DFT results

hybrid DFT (HSE06) predicts that In substituting for Ge in Ag2GeSSe2 (space group Cmc21) (1 in 6) has a computed largest gap near EF of 1.014 eV and a computed ε(lowest unoccupied) − ε(highest occupied) of 0.000 eV.

DD-RSH-CAM gives Rb2Cd2OSe2 (space group C2/m, no. 12) a computed largest gap near EF of 3.186 eV and a computed ε(lowest unoccupied) − ε(highest occupied) of 3.186 eV.

DFT-LDA predicts that a neutral Te-site vacancy (VTe) (site 2 of 8) in Bi4Sb2SeTe8 (space group P3m1, no. 156) (45-atom cell) has a computed largest gap near EF of 0.338 eV and a computed ε(lowest unoccupied) − ε(highest occupied) of 0.338 eV.

DD-RSH-CAM predicts that Cu incorporated on the Cd sublattice (CuCd) (site 2 of 3) in Cd2HgS3 (space group P1, no. 1) (1 in 12) (remark: doubtful) has a computed largest gap near EF of 1.628 eV and a computed ε(lowest unoccupied) − ε(highest occupied) of 1.628 eV.

hybrid DFT (HSE06) predicts that In substituting for Cd (site 1 of 3) in MgCd3SSe3 (space group Pm) (16.7% In) has a computed largest gap near EF of 1.581 eV and a computed ε(lowest unoccupied) − ε(highest occupied) of 0.000 eV.

DD-r²SCANH predicts that Mo incorporated on the Sr sublattice (MoSr) (12-fold site) in Ruddlesden–Popper Sr3Ti2O7 (1 in 12) has a computed largest gap near EF of 2.092 eV, a computed ε(lowest unoccupied) − ε(highest occupied) of 1.721 eV, a total spin magnetic moment of the cell of 4 Bohr magnetons and a largest single-site spin moment (m_max) of 2.811 Bohr magnetons. When undoped Sr3Ti2O7 (I4/mmm) is measured, the band gap is 3.44 eV (powder, 295 K, diffuse reflectance).

DD-RSH-CAM predicts that K3MoO3F3 (space group R3) has a computed largest gap near EF of 8.744 eV and a computed ε(lowest unoccupied) − ε(highest occupied) of 8.744 eV.

hybrid DFT (HSE06) gives Pd incorporated on the Pt sublattice (PdPt) in cooperite (PtS) (1 in 16) a computed largest gap near EF of 1.512 eV and a computed ε(lowest unoccupied) − ε(highest occupied) of 1.512 eV. When undoped PtS (P42/mmc) is measured, the optical gap is 1.4 eV (at an unstated temperature, by diffuse reflectance).

DD-RSH-CAM predicts that TaNbO5 (space group Cc, no. 9) has a computed largest gap near EF of 5.500 eV and a computed ε(lowest unoccupied) − ε(highest occupied) of 5.500 eV.

hybrid DFT (HSE06) predicts that Ga3BP4 (space group P-4m2, no. 115) has a computed largest gap near EF of 1.433 eV and a computed ε(lowest unoccupied) − ε(highest occupied) of 1.433 eV.

RS-DDH gives Hf incorporated on the Sc sublattice (HfSc) in LaScB2O6 (space group R-3, no. 148) (1 in 4) a computed largest gap near EF of 6.413 eV, a computed ε(lowest unoccupied) − ε(highest occupied) of 0.865 eV, a total spin magnetic moment of the cell of 1 Bohr magnetons and a largest single-site spin moment (m_max) of 0.521 Bohr magnetons.

DD-PBE0 predicts that a neutral Cd-site vacancy (VCd) in KCd2F5 (space group Immm, no. 71) (32-atom cell) (remark: doubtful: the run may have ended in a false, metastable or unconverged electronic or spin state) has a computed largest gap near EF of 4.942 eV, a computed ε(lowest unoccupied) − ε(highest occupied) of 0.000 eV and a largest single-site spin moment (m_max) of 0.716 Bohr magnetons.

hybrid DFT (HSE06) gives Ge substituting for Ga (site 2 of 3) in Ga6AlSb7 (space group Imm2) (1 in 12) a computed largest gap near EF of 0.477 eV and a computed ε(lowest unoccupied) − ε(highest occupied) of 0.000 eV.

TASK predicts that a neutral Pt-site vacancy (VPt) in Zr2FePtSb2 (space group I-42d, no. 122) (24-atom cell) has a computed largest gap near EF of 0.821 eV and a computed ε(lowest unoccupied) − ε(highest occupied) of 0.821 eV.

hybrid DFT (HSE06) predicts that S substituting for O in Cs3AuO (space group P63/mmc) (1 in 6) has a computed largest gap near EF of 2.458 eV and a computed ε(lowest unoccupied) − ε(highest occupied) of 2.458 eV.

hybrid DFT (HSE06) gives Ba5Nb4O15 (space group P-3m1) a computed largest gap near EF of 4.121 eV and a computed ε(lowest unoccupied) − ε(highest occupied) of 4.121 eV. In the lab, it shows a band gap of 3.8 eV.

DSH gives antifluorite Mg2Si a computed largest gap near EF of 0.583 eV and a computed ε(lowest unoccupied) − ε(highest occupied) of 0.583 eV. In the lab, it shows a band gap of 0.77 eV (cubic).

DFT (PBEsol) predicts that Sn6SiO8 (space group I-4m2, no. 119) has a computed largest gap near EF of 1.311 eV and a computed ε(lowest unoccupied) − ε(highest occupied) of 1.311 eV.

DD-RSH-CAM predicts that Fe incorporated on the Mn sublattice (FeMn) in BaSrMnO4 (space group I4mm, no. 107) (1 in 4) has a computed largest gap near EF of 1.433 eV, a computed ε(lowest unoccupied) − ε(highest occupied) of 1.433 eV, a total spin magnetic moment of the cell of 1 Bohr magnetons and a largest single-site spin moment (m_max) of 3.994 Bohr magnetons.

hybrid DFT (HSE06) gives Pb3Hf2SnO9 (space group P3m1) a computed largest gap near EF of 4.202 eV and a computed ε(lowest unoccupied) − ε(highest occupied) of 4.202 eV.

MS-PBEl gives Na incorporated on the Mg sublattice (NaMg) (site 1 of 3) in beta-Mg2SiO4 (1 in 8) a computed largest gap near EF of 5.397 eV and a computed ε(lowest unoccupied) − ε(highest occupied) of 0.000 eV. In the lab, undoped Mg2SiO4 (forsterite, Pnma) shows a band gap of 8.8 eV.

hybrid DFT (HSE06) gives a neutral Pb interstitial in PbGe2F6 (space group C2/m) (36-atom cell) a computed largest gap near EF of 1.547 eV and a computed ε(lowest unoccupied) − ε(highest occupied) of 1.208 eV.

hybrid DFT (HSE06) gives a neutral Bi interstitial in BaMgBiH (space group P3m1) (32-atom cell) a computed largest gap near EF of 0.976 eV and a computed ε(lowest unoccupied) − ε(highest occupied) of 0.000 eV.

DD-r²SCANH gives neutral Cu in an interstitial position (Cu_i) in MoBr3 (space group Pmmn, no. 59) (32-atom cell) (remark: doubtful: the k-mesh, or the interpolation on it, may be too coarse) a computed largest gap near EF of 1.630 eV and a total spin magnetic moment of the cell of 1 Bohr magnetons.